First-principles data

1. Ni2Fe2Co3 [R3m]: SevenNet-0 (machine-learned potential) volume 11 Å³ per atom
2. Ti$_{2}$Cu$_{3}$Ru [Cmmm, no. 65]: BLYP (remark: doubtful: it includes the strain energy of another functional's geometry) energy of formation -0.1 eV per atom
3. Cs$_{2}$TcF$_{6}$ [P$\bar{3}$m1, no. 164]: DFT (PBEsol) volume 18 Å³ per atom [observed: volume = 18.66 Å³/atom (200 K, diffraction)]
4. CoO [F$\bar{4}$3m, no. 216], tetrahedral spin order: rVV10 net moment 0.0 μB per atom
5. Ru$_{4}$Ni$_{5}$ [I4/mmm, no. 139]: MS0 density of states within about 0.2 eV of the Fermi level 1.385 states/eV per atom
6. NbWS$_{3}$Se [R3m, no. 160]: GFN1-xTB (tight binding) density of states within about 0.2 eV of the Fermi level 0.741 states/eV per atom
7. NiCoPd$_{3}$Al [P$\bar{6}$m2, no. 187]: PET-OMat-S (machine-learned potential) lowest optical phonon at the zone centre (negative if imaginary) -73.33 cm⁻¹
8. Pb$_{2}$Zn$_{3}$S$_{2}$Se$_{3}$ [Imm2, no. 44]: WC volume 27 Å³ per atom
9. Cs2CdSe2 [Ibam]: r2SCAN meta-GGA energy of formation -1.2 eV per atom
10. NbFe$_{2}$Ni$_{5}$ [I4/mmm, no. 139], same cell size and shape as CrFe$_{2}$Ni$_{5}$: DFT (PBEsol) density of states within about 0.2 eV of the Fermi level 0.870 states/eV per atom, spin polarisation near the Fermi level -61.54 %, shear modulus (Hill average) 111.1 GPa, Young's modulus (Hill average) 294.4 GPa, elastic constant C11 455.6 GPa, elastic constant C12 136.9 GPa
11. WN [P63mc], started as wurtzite: LAK theoretical band gap 0.0 eV
12. Sb4TeSe3Cl4 [P3m1], -2.4% biaxial strain in the (0001) plane, other dimensions held: rVV10 hole mass (harmonic mean over directions) 0.483 m_e, energy relative to the unstrained cell 8.928 meV/atom, mean in-plane stress, positive in tension -2.143 GPa
13. Mg$_{2}$Cd$_{2}$HgTe$_{5}$ [Cm, no. 8], (001) in-plane biaxial strain of -2%: r2SCAN meta-GGA hole mass (harmonic mean over directions) 0.282 m_e, energy relative to the unstrained cell 4.541 meV/atom, mean in-plane stress, positive in tension -1.018 GPa
14. TaW$_{4}$Ru$_{4}$ [I4/mmm, no. 139]: SevenNet-0 (machine-learned potential) elastic constant C44 33.60 GPa, Poisson's ratio (Hill average) 0.458, longitudinal speed of sound in a polycrystal 4.609 km/s, transverse speed of sound in a polycrystal 1.283 km/s, elastic Debye temperature 175.0 K
15. Mo$_{3}$Au$_{2}$ [I4/mmm, no. 139], same cell size and shape as Nb$_{3}$Au$_{2}$: r2SCAN meta-GGA density of states within about 0.2 eV of the Fermi level 0.612 states/eV per atom, shear modulus (Hill average) 52.18 GPa, Young's modulus (Hill average) 135.2 GPa, elastic constant C11 165.0 GPa, elastic constant C12 109.5 GPa, elastic constant C13 74.84 GPa
16. TiP-type HfAs, (0001)-plane biaxial strain: +3%, cell clamped out of plane: r2SCAN meta-GGA density of states within about 0.2 eV of the Fermi level 0.328 states/eV per atom, energy relative to the unstrained cell 30.17 meV/atom, mean in-plane stress, positive in tension 7.677 GPa
17. Sr$_{2}$CaI$_{6}$ [C2/m, no. 12]: PET-OMat-S+D3(BJ) (machine-learned potential) shear modulus (Hill average) 6.35 GPa, Young's modulus (Hill average) 16.33 GPa, Poisson's ratio (Hill average) 0.286
18. CuAgSb$_{2}$O$_{4}$ [P1, no. 1]: r2SCAN meta-GGA density 5.987 g/cm³, mean distance to the nearest neighbour 2.017 Å, lattice constant a 4.040 Å, lattice constant b 5.292 Å, lattice constant c 7.211 Å, mean distance from the Sb site to its 3 nearest neighbours 2.032 Å
19. Ti3C2 [P-3m1]: HSEsol+SOC density of states within about 0.2 eV of the Fermi level 0.484 states/eV per atom
20. A15 V$_{3}$Si, +1% uniaxial strain parallel to [110]: DFT (PBEsol) density of states within about 0.2 eV of the Fermi level 1.502 states/eV per atom, energy relative to the unstrained cell 0.492 meV/atom, uniaxial stress, positive in tension 1.771 GPa
21. CS2 [Cmce], at 2 GPa: r²SCAN+D3(BJ) volume 22 Å³ per atom
22. CaMnPH [P6$_{3}$mc, no. 186]: DFT (PBEsol) (remark: not the ground state) density of states within about 0.2 eV of the Fermi level 0.502 states/eV per atom, spin polarisation near the Fermi level 5.60 %, largest spin moment on one atom 3.136 μB
23. Pr2ZnSi [P4/mmm]: rVV10+U (remark: doubtful) density of states within about 0.2 eV of the Fermi level 0.492 states/eV per atom
24. AuPd$_{2}$AgSn$_{2}$ [P3m1, no. 156]: r2SCAN meta-GGA density 11.59 g/cm³, mean distance to the nearest neighbour 2.800 Å, lattice constant a 4.620 Å, lattice constant c 5.852 Å, mean distance from the Ag site to its 11 nearest neighbours 2.965 Å